{"formula": "B2 RhAl", "xc": "HSE12", "calculated electronic band gap [eV]": 0.00}
{"formula": "ordered Si0.5Ge0.375Sn0.125", "sg": "No. 8", "case": "(001) in-plane biaxial strain of -2%", "xc": "WC", "electronic DOS in a window of about ±0.2 eV centered on the Fermi energy [states/eV per atom]": 0.053}
{"formula": "CaGaH5", "sg": "F-43m", "xc": "PBEsol+D3", "conduction-band effective mass [mₑ]": 0.35}
{"formula": "Hf3NbC2N2", "sg": "No. 187", "xc": "r2SCAN meta-GGA", "ΔHf [eV per atom]": -1.23}
{"formula": "LuPO4", "sg": "No. 125", "xc": "HSE06 hybrid DFT", "calculated electronic band gap [eV]": 6.52, "experimental value": "LuPO4 (I41/amd): band gap 8.3 eV"}
{"formula": "PdGeTe4", "sg": "No. 10", "xc": "LDA (VWN)", "calculated electronic band gap [eV]": 0.00}
{"formula": "SrPdAl3", "sg": "No. 107", "xc": "DFT (PBEsol)", "average volume per atom [Å³/atom]": 20.5}
{"formula": "ZrHfNi2Ge4", "sg": "P4mm", "xc": "DFT (PBEsol)", "electronic DOS in a window of about ±0.2 eV centered on the Fermi energy [states/eV per atom]": 0.592}
{"formula": "ordered AlAs0.4Sb0.6", "sg": "No. 166", "xc": "DFT-LDA", "electronic DOS in a window of about ±0.2 eV centered on the Fermi energy [states/eV per atom]": 0.413}
{"formula": "Rb4OBrI", "sg": "No. 107", "xc": "optB88-vdW", "average volume per atom [Å³/atom]": 37.5}
{"formula": "BeCd3Se4", "sg": "No. 160", "xc": "PET-OMat-S (machine-learned potential)", "ΔHf [eV per atom]": -0.58}
{"formula": "CdHfO3", "sg": "No. 148", "xc": "DFT (PBEsol)", "static dielectric constant ε0": 16.4}
{"formula": "BaMgCu2", "sg": "No. 166", "case": "lattice parameters set to BaMgAu2 values", "xc": "r2SCAN meta-GGA", "basal-plane ρλ [10⁻¹⁶ Ω m²]": 13.21, "c-axis resistivity scaling figure of merit (ρ0λ) [10⁻¹⁶ Ω m²]": 23.43}
{"formula": "LaAg4In", "sg": "No. 216", "xc": "MACE-MPA-0 (machine-learned potential)", "remark": "without LO-TO splitting", "top zone-centre optical mode [cm-1]": 195}
{"formula": "SiGe", "sg": "P-6m2", "xc": "GFN1-xTB (tight binding)", "wavenumber of the lowest-lying optical phonon at the Brillouin zone centre (negative if imaginary) [cm-1]": 49.64}
{"formula": "Ba2IrCu", "sg": "No. 160", "xc": "DFT-LDA", "average volume per atom [Å³/atom]": 32.2}
{"formula": "Au3Ag2In", "sg": "P-6m2", "xc": "DFT-LDA", "average volume per atom [Å³/atom]": 17.2}
{"formula": "ordered Cd0.5Zn0.5Se", "sg": "No. 8", "xc": "r2SCAN meta-GGA", "calculated minimum direct energy gap [eV]": 1.312, "experimental value": "Cd0.5Zn0.5Se (alloy, F-43m): band gap 2.1 eV (experimental value quoted from Adachi's 2009 compilation)"}
{"formula": "In2CuGa3O6", "sg": "No. 12", "xc": "DFT (PBEsol)", "electronic DOS in a window of about ±0.4 eV centered on the Fermi energy [states/eV per atom]": 0.213, "Hill-averaged shear modulus GH [GPa]": 62.74, "Young's modulus (Voigt–Reuss–Hill average) [GPa]": 164.4, "ω_max(Γ) of the simulation cell [cm-1]": 621.9, "alloy formation enthalpy from the R-3m parent compounds CuGaO2 and InGaO2 [meV atom⁻¹]": 75.27, "Poisson's ratio (Voigt–Reuss–Hill average)": 0.310}
{"formula": "MgZn3S2Se2", "sg": "No. 6", "xc": "r2SCAN+rVV10", "average volume per atom [Å³/atom]": 21.7}
{"formula": "Na3AgBr3I", "sg": "No. 8", "xc": "r2SCAN+D3(BJ)-ATM", "remark": "doubtful", "harmonic mean of the directional hole effective masses [mₑ]": 3.236}
{"formula": "Nb3Ni", "sg": "No. 223", "xc": "DFT (PBEsol)", "wavenumber of the lowest-lying optical phonon at the Brillouin zone centre (negative if imaginary) [cm-1]": 118.2}
{"formula": "Pd4GeSi", "sg": "P4/mmm", "xc": "DFT (PBEsol)", "basal-plane ρλ [10⁻¹⁶ Ω m²]": 16.05, "c-axis resistivity scaling figure of merit (ρ0λ) [10⁻¹⁶ Ω m²]": 6.838, "Poisson's ratio (Voigt–Reuss–Hill average)": 0.371, "aggregate compressional wave velocity VP [km s⁻¹]": 5.001, "vt (polycrystal) [km s⁻¹]": 2.266, "Debye temperature derived from elastic moduli [K]": 304.2}
{"formula": "MgTiZn2", "sg": "Fm-3m", "xc": "DFT-LDA", "average volume per atom [Å³/atom]": 14.9}